First-principles data

We ran HSE06@PBE on GeSi2O6 [C222] (-1.6% biaxial strain in the (001) plane) and found that its computed minimum direct band gap is 6.619 eV.
We ran DFT-PBE on face-centered cubic Cu and found that its incompressibility is 134 GPa. As measured, it has a bulk modulus of 137.1 GPa (300 K, ultrasonic pulse-echo).
When Cu8PdMg3 [P-4m2, #115] (shear strain of +2.25% between the [100] and [001] directions) is calculated with revPBE, the N(E) within ~0.4 eV of EF is 0.348 states/eV per atom.
We ran AM05 on Pt3FeCo4 [I4/mmm, #139] ((001) in-plane biaxial strain of +3%) and found that its density of states at the Fermi level is 1.145 states/eV per atom, its spin polarisation near the Fermi level is -68.82 % and its largest atomic spin magnetic moment is 2.947 μB.
We ran PBE0@PBE on MoW3S4Se4 [Cm, #8] (biaxially strained by +1.6% in the (100) plane, cell otherwise fixed) and found that its computed minimum direct band gap is 2.550 eV.
When Cu4PtCo2 [R3m, #160] (biaxially strained by -3.6% in the (0001) plane, cell otherwise fixed) is calculated with DFT-PBE, the magnetization M is 0.5 μB/atom.
When BN [P-6m2, #187] ((0001) in-plane biaxial strain of +2%) is calculated with DFT (LDA), the lowest optical phonon frequency at Γ (imaginary shown as negative) is 45.01 cm⁻¹.
We ran DFT (LDA) on a two-dimensional structure of ordered GaSe0.5S0.5 (in-plane εxx = εyy = -0.5%) and found that its strain energy is 0.610 meV/atom and its mean normal membrane stress (tension positive) is -0.548 N/m.
When NbP [I4_1md, #109] (biaxially strained by +1.6% in the (001) plane, cell otherwise fixed) is calculated with DFT-PBEsol, the lowest optical phonon frequency at Γ (imaginary shown as negative) is 178.2 cm⁻¹.
When Zr2Hf2C3N [R-3m, #166] ((0001) in-plane biaxial strain of -0.5%) is calculated with PET-OMat-S (machine-learned potential), the cell volume per atom is 13 A^3/atom.
We ran DFT-PBEsol on Zn2MgSeTe2 [Cm, #8] and found that its cell volume per atom is 28 A^3/atom.
We ran DFT-PBE on Ni3Fe2Mn [Pmma, #51] (under uniaxial strain of -1.5% in the [001] direction) (remark: doubtful) and found that its strain energy is -0.545 meV/atom.
When Fe5Si3 [P6_3/mcm, #193] ((0001) in-plane biaxial strain of -2.4%) is calculated with DFT-PBEsol, the N(E) within ~0.4 eV of EF is 0.886 states/eV per atom, the spin polarisation near the Fermi level is -26.04 %, the largest atomic spin magnetic moment is 1.558 μB, the strain energy is 18.63 meV/atom and the average in-plane stress (σxx + σyy)/2 (tensile > 0) is -11.62 GPa. Experimentally, unstrained Fe5Si3 (D8_8 (Mn5Si3 type), P63/mcm) has an ordered moment of 1.55 μB (for Fe, 0 K, 6g site).
When FeLaSrO4 [Cmcm, #63] is calculated with DFT-r2SCAN, the magnetization M is 0.0 μB/atom.
We ran MACE-MPA-0 (machine-learned potential) on NaSb [P4/mmm] and found that its lowest optical phonon frequency at Γ (imaginary shown as negative) is 95.76 cm⁻¹.
When MgCaSrBaGe2O8 [P3m1, #156] is calculated with rigid-ion Morse (force field) (remark: without LO-TO splitting), the highest phonon wavenumber at q = 0 (without LO–TO splitting) is 949 cm⁻¹.
When Hf3SrBa2O9 [P4/mmm, #123] (keeping the Ba2CaHf3O9 lattice) is calculated with DFT-PBE, the mean NN distance is 2.248 angstrom and the ⟨dNN⟩ (Sr site, 12-fold coordination) is 2.916 angstrom.
When LaKC2O6 [Cm, #8] ((001) in-plane biaxial strain of +1.5%) is calculated with DFT-PBEsol, the strain energy is 1.244 meV/atom and the average in-plane stress (σxx + σyy)/2 (tensile > 0) is 1.224 GPa.
When MgGeO3 [R32, #155] (biaxially strained by +1.6% in the (11-20) plane, cell otherwise fixed) is calculated with mBJ (remark: doubtful), the mh* (harmonic average over directions) is 3.247 m₀.
When GaSc3O6 [R3, #146] ((11-20) in-plane biaxial strain of -3%) is calculated with revTPSS, the conduction-band effective mass is 1.82 m₀.
We ran r2SCAN+D3(BJ) on ordered Sn0.5Ge0.25Si0.25 [Pmm2, #25] ((001) in-plane biaxial strain of +1%) and found that its computed VBM–CBM gap is 0.0 eV.
We ran r2SCAN+rVV10 on PbLuAsI2 [P-6m2, #187] and found that its conduction-band effective mass is 1.17 m₀.
When AlMo4Se8 [F-43m, #216] (initial space group F-43m) is calculated with DFT-PBEsol (remark: doubtful), the N(E) within ~0.4 eV of EF is 0.379 states/eV per atom and the spin polarisation near the Fermi level is -22.49 %.
When Bi4GaCdSr2 [I-4m2, #119] is calculated with PET-OMAD-S (machine-learned potential), the incompressibility is 36 GPa.